Sr2CuO2Cl2 (I4/mmm)
functional: HSE06+D3
static k value: 9.3
lab value: static permittivity 8.3 (quoted experimental value)

orthorhombic CsOH (Cmc21)
functional: DFT-PBE
ΔHf: -1.28 eV per atom
lab value: CsOH (Cmcm): formation enthalpy -100.3 kcal/mol, or -1.45 eV/atom (298 K)

B27 FeB
functional: DFT-r2SCAN
cohesive energy: 5.66 eV per atom

L12 FePd3 (Pm-3m)
functional: rVV10
atomic volume: 15.0 Å³ per atom